We ran DFT-r2SCAN on Ag7Pt3 (C2/m) and found that its length of lattice vector a is 14.55 angstrom, its lattice parameter b is 4.058 angstrom, its c-axis length is 5.714 angstrom, its mass density is 13.47 g/cm3, its average nearest-neighbor distance is 2.834 angstrom and its β angle of the conventional unit cell is 101.7 deg.

We ran SevenNet-0+D3(BJ) (machine-learned potential) on Ag2CuPCl6 (R3) and found that its average volume per atom is 31 Å³ per atom.

When SrO (strontium oxide) (Pm-3m) is calculated with DFT-PBEsol, the average volume per atom is 15 Å³ per atom. Measurements on SrO (Fm-3m) find a volume of 17.19 Å³/atom (298 K, diffraction).

We ran PET-OMat-S (machine-learned potential) on Ir3Cr (Pm-3m) ([111] axis strained uniaxially by -0.75%) and found that its average volume per atom is 14 Å³ per atom.